{"compound": "antiperovskite AlCGd3", "method": "DFT (PBE)", "lattice parameter along the a axis [Å]": 4.938, "theoretical density [g/cm³]": 7.044, "mean nearest-neighbor separation [Å]": 2.673}
{"compound": "W2C", "space_group": "Pbcn", "system": "-0.8% biaxial strain in the (001) plane", "method": "DFT (PBE)", "lattice parameter along the a axis [Å]": 4.712, "b lattice parameter [Å]": 6.053, "unit cell dimension c [Å]": 5.266, "theoretical density [g/cm³]": 16.79, "mean nearest-neighbor separation [Å]": 2.109, "d_min(C–first shell) [Å]": 2.109, "measured": "W2C (Pbcn): a = 4.719, b = 6.017, c = 5.181 Å (single crystal, single-crystal X-ray diffraction, on the paper's own axes); unstrained W2C (hexagonal): density = 17.15 g/cm³ (X-ray)"}
{"compound": "CrSO6", "space_group": "I4/mmm", "system": "at 7.5 GPa", "method": "DFT (PBEsol)", "lattice parameter along the a axis [Å]": 4.789, "unit cell dimension c [Å]": 13.58, "theoretical density [g/cm³]": 3.841, "mean nearest-neighbor separation [Å]": 1.620}
{"compound": "Ge3N8Si3", "space_group": "Pm, No. 6", "system": "(100)-plane biaxial strain: +0.75%", "method": "DFT (PBE)", "lattice parameter along the a axis [Å]": 7.846, "b lattice parameter [Å]": 3.037, "unit cell dimension c [Å]": 7.957, "theoretical density [g/cm³]": 4.191, "mean nearest-neighbor separation [Å]": 1.776, "d_min(Ge–first shell) [Å]": 1.829}
{"compound": "Mg3S2Se", "space_group": "P-3m1, No. 164", "system": "(11-20)-plane biaxial strain: -2%", "method": "DFT-LDA", "lattice parameter along the a axis [Å]": 3.648, "unit cell dimension c [Å]": 8.864, "theoretical density [g/cm³]": 3.455, "mean nearest-neighbor separation [Å]": 2.546, "d_min(Se–first shell) [Å]": 2.611, "maximum first-shell bond length around selenium [Å]": 2.645}
{"compound": "titanium orthosilicate (TiSiO4)", "space_group": "Cmmm, No. 65", "system": "(001)-plane biaxial strain: +1%", "method": "DFT (PBE)", "lattice parameter along the a axis [Å]": 6.357, "b lattice parameter [Å]": 6.423, "unit cell dimension c [Å]": 2.787, "theoretical density [g/cm³]": 4.083, "mean nearest-neighbor separation [Å]": 1.846, "d_min(Ti–first shell) [Å]": 1.924}
{"compound": "monoclinic Cu2GeS3", "space_group": "Cc", "system": "-1% biaxial strain in the (001) plane", "method": "DFT (PBEsol)", "lattice parameter along the a axis [Å]": 6.320, "b lattice parameter [Å]": 11.02, "unit cell dimension c [Å]": 6.453, "theoretical density [g/cm³]": 4.623, "mean nearest-neighbor separation [Å]": 2.230, "d_min(S–first shell) [Å]": 2.211, "measured": "Cu2GeS3 (Cc): a = 6.439, b = 11.316, c = 6.416 Å (powder XRD, on the paper's own axes); unstrained Cu2GeS3 (monoclinic, Cc): density = 4.413 g/cm³ (calculated from X-ray cell)"}
{"compound": "BiO6SbSr", "space_group": "P312, No. 149", "system": "at 15 GPa", "method": "DFT (PBEsol)", "lattice parameter along the a axis [Å]": 5.353, "unit cell dimension c [Å]": 4.815, "theoretical density [g/cm³]": 7.147, "mean nearest-neighbor separation [Å]": 2.033, "d_min(Bi–first shell) [Å]": 2.076, "maximum first-shell bond length around bismuth [Å]": 2.076}
{"compound": "Na2TaNbO6", "space_group": "Pmm2", "system": "at 3 GPa", "method": "r2SCAN meta-GGA", "lattice parameter along the a axis [Å]": 3.915, "b lattice parameter [Å]": 7.831, "unit cell dimension c [Å]": 3.971, "theoretical density [g/cm³]": 5.671, "mean nearest-neighbor separation [Å]": 2.050, "d_min(O–first shell) [Å]": 1.851}
{"compound": "Hf3S3Se7Zr2", "space_group": "P3m1, No. 156", "system": "(0001)-plane biaxial strain: +0.75%", "method": "r2SCAN+D3(BJ)", "lattice parameter along the a axis [Å]": 3.756, "unit cell dimension c [Å]": 30.38, "theoretical density [g/cm³]": 6.117, "mean nearest-neighbor separation [Å]": 2.640, "d_min(Hf–first shell) [Å]": 2.556, "maximum first-shell bond length around hafnium [Å]": 2.682}
{"compound": "purple plague (AuAl2)", "space_group": "Fm-3m", "system": "-0.5% uniaxial strain along [111]", "method": "r2SCAN meta-GGA", "lattice parameter along the a axis [Å]": 6.006, "theoretical density [g/cm³]": 7.694, "mean nearest-neighbor separation [Å]": 2.596, "d_min(Al–first shell) [Å]": 2.596, "maximum first-shell bond length around aluminum [Å]": 2.602, "average transverse strain [%]": 0.141, "measured": "unstrained AuAl2 (C1, Fm-3m): density = 7.5 g/cm³; unstrained AuAl2 (face-centred cubic, Fm-3m): a = 6 Å"}
{"compound": "Cr2V4O13", "space_group": "Fmmm", "method": "PBE+U", "lattice parameter along the a axis [Å]": 3.793, "b lattice parameter [Å]": 11.92, "unit cell dimension c [Å]": 20.07}
{"compound": "Cd7Se8Zn", "space_group": "P3m1, No. 156", "method": "DFT (PBEsol)", "lattice parameter along the a axis [Å]": 4.262, "unit cell dimension c [Å]": 27.98, "theoretical density [g/cm³]": 5.599, "mean nearest-neighbor separation [Å]": 2.599}
{"compound": "PbCd3Se4", "space_group": "Cm", "method": "DFT-LDA", "lattice parameter along the a axis [Å]": 15.12, "b lattice parameter [Å]": 4.335, "unit cell dimension c [Å]": 6.982, "theoretical density [g/cm³]": 6.515, "mean nearest-neighbor separation [Å]": 2.633, "interaxial angle β in the conventional cell [deg]": 106.6}
{"compound": "BrILa", "space_group": "P-6m2, No. 187", "method": "PBE+D3(BJ)", "lattice parameter along the a axis [Å]": 4.165, "unit cell dimension c [Å]": 14.34, "theoretical density [g/cm³]": 5.332, "mean nearest-neighbor separation [Å]": 3.135}
{"compound": "InNPTl", "space_group": "R3m, No. 160", "system": "at 6 GPa", "method": "DFT (PBEsol)", "lattice parameter along the a axis [Å]": 3.750, "unit cell dimension c [Å]": 19.27, "theoretical density [g/cm³]": 7.731, "mean nearest-neighbor separation [Å]": 2.281, "d_min(P–first shell) [Å]": 2.468, "maximum first-shell bond length around phosphorus [Å]": 2.500}
{"compound": "BaSnZr2O6", "space_group": "P4/mmm", "system": "at 4 GPa", "method": "DFT (PBEsol)", "lattice parameter along the a axis [Å]": 4.131, "unit cell dimension c [Å]": 8.255, "theoretical density [g/cm³]": 6.301, "mean nearest-neighbor separation [Å]": 2.229, "d_min(Ba–first shell) [Å]": 2.921, "maximum first-shell bond length around barium [Å]": 2.933}
{"compound": "BaTe6Zr", "space_group": "Amm2, No. 38", "method": "PBE+D3(BJ)", "lattice parameter along the a axis [Å]": 4.311, "b lattice parameter [Å]": 4.327, "unit cell dimension c [Å]": 26.08, "theoretical density [g/cm³]": 6.788, "mean nearest-neighbor separation [Å]": 3.087, "d_min(Zr–first shell) [Å]": 2.935}
{"compound": "FeNa3O6V2", "space_group": "C2/m, No. 12", "method": "PBE+U", "lattice parameter along the a axis [Å]": 14.02, "b lattice parameter [Å]": 3.055, "unit cell dimension c [Å]": 6.478, "interaxial angle β in the conventional cell [deg]": 107.5}
{"compound": "Co4LaP4Pr", "space_group": "P4/mmm, No. 123", "method": "DFT (PBE)", "lattice parameter along the a axis [Å]": 3.810, "unit cell dimension c [Å]": 10.87}
{"compound": "gallium telluride (GaTe)", "system": "2D slab", "method": "DFT (PBE)", "lattice parameter along the a axis [Å]": 4.128, "mean nearest-neighbor separation [Å]": 2.589, "thickness d from the bottommost to the topmost atom [Å]": 5.025, "d_min(Te–first shell) [Å]": 2.703, "maximum first-shell bond length around tellurium [Å]": 2.703}
{"compound": "BaFe2HfO6", "space_group": "R3, No. 146", "method": "DFT (PBE)", "lattice parameter along the a axis [Å]": 5.495, "unit cell dimension c [Å]": 14.56, "theoretical density [g/cm³]": 6.850, "mean nearest-neighbor separation [Å]": 2.034, "d_min(O–first shell) [Å]": 1.925, "maximum first-shell bond length around oxygen [Å]": 2.267}
{"compound": "GeO8Sn3", "space_group": "Immm, No. 71", "system": "(100)-plane biaxial strain: +1.5%", "method": "r2SCAN meta-GGA", "lattice parameter along the a axis [Å]": 6.195, "b lattice parameter [Å]": 6.719, "unit cell dimension c [Å]": 6.732, "theoretical density [g/cm³]": 6.598, "mean nearest-neighbor separation [Å]": 1.978, "d_min(Ge–first shell) [Å]": 1.912}
{"compound": "cesium silver bismuth bromide (Cs2AgBiBr6)", "space_group": "Fm-3m, No. 225", "system": "under uniaxial strain of -1.5% in the [111] direction", "method": "DFT (PBEsol)", "lattice parameter along the a axis [Å]": 11.18, "theoretical density [g/cm³]": 5.057, "mean nearest-neighbor separation [Å]": 2.992, "d_min(Bi–first shell) [Å]": 2.839, "maximum first-shell bond length around bismuth [Å]": 2.839, "average transverse strain [%]": 0.565, "measured": "unstrained Cs2AgBiBr6 (double perovskite, Fm-3m): a = 11.271 Å"}